| formula | symmetry | case | theory | remark | result | experiment |
|---|---|---|---|---|---|---|
| ordered Mg$_{0.5}$Zn$_{0.5}$Se | - | (11-20) film, thickness ≈ 8 Å, Te substituted for the outermost Se | optB88-vdW | - | ionization energy 6.09 eV | - |
| OsPtO$_4$ | Cmmm | neutral O$_{i}$ defect, cell size N$_{atoms}$ = 24 | PBE | - | maximum host-atom displacement 0.588 Å | - |
| Nb$_2$SeS$_3$Br$_4$ | Cm | sheet, layer number N = 1 | optB88-vdW | - | ionization energy 5.76 eV | - |
| LiFeP | P4/nmm | Co$_{Fe}$ defect, 1-in-8 replacement | r²SCAN+rVV10 | - | electronic density of states near the Fermi level (within about 0.4 eV) 0.411 states/eV per atom | - |
| MoSeTe | P$\bar{3}$m1 | sheet, 2 monolayers | HSE06@PBE | - | electron affinity 4.06 eV | - |
| Fe$_3$Co$_2$Ni | Cmmm | - | MEAM (force field) | doubtful: it relaxed to a cell whose proportions differ from the given one's by over 8%; without LO-TO splitting | highest optical phonon frequency at Γ 305 1/cm | - |
| YFe$_2$Si$_2$ | I4/mmm | - | revPBE | doubtful: it includes the strain energy of another functional's geometry | formation energy from the elements -0.64 eV/atom | - |
| Ga4Al2P5As | Pmm2 | neutral P vacancy (site 1 of 5), 48-atom cell, from the pure elements | PBEsol | - | energy of formation 3.48 eV | - |
| Al$_2$GaN$_3$ | I4/mmm | C$_{N}$ defect (next to 2 Al and 4 Ga), 1-in-15 replacement | LDA | doubtful: it includes the strain energy of another functional's geometry | energy of substitution 4.42 eV | - |
| scrutinyite-type SnO$_2$ | - | (001) face, thickness t = 7.9 Å | CHGNet 0.3.0 (machine-learned potential) | - | γ$_{surf}$ 1.05 J/m^2 | - |
| InP | - | - | HSE06@PBE | - | calculated bandgap 1.38 eV | band gap = 1.35 eV (300 K) |
| rock salt PbS | - | (001) face, thickness t = 11.8 Å | HSE06@PBE | - | calculated bandgap 1.64 eV | bulk PbS (Fm-3m): band gap = 0.4 eV (bulk) |
| MgHgZnTe$_3$ | P3m1 | (11$\bar{2}$0) face, thickness t = 9.0 Å | PBEsol | - | γ$_{surf}$ 0.25 J/m^2 | - |
| orthorhombic tridymite (SiO$_2$) | C222$_1$ | (110) face, thickness t = 4.4 Å | PBEsol | - | calculated minimum direct energy gap 5.547 eV | bulk SiO2 (P42/mnm): optical gap = 8.75 eV (single crystal, 290 K, optical absorption threshold) |
| 4H-CdI2 | P63mc | Se substituting for I (site 1 of 2), 1 in 16 | PBE+D3 | doubtful | net magnetic moment of the simulation cell (spin only) 1 μB | - |
| GaP | - | neutral Ga$_{P}$ defect, 32-site supercell, μ_P at the P-rich limit | PBEsol | - | energy of formation 3.50 eV | - |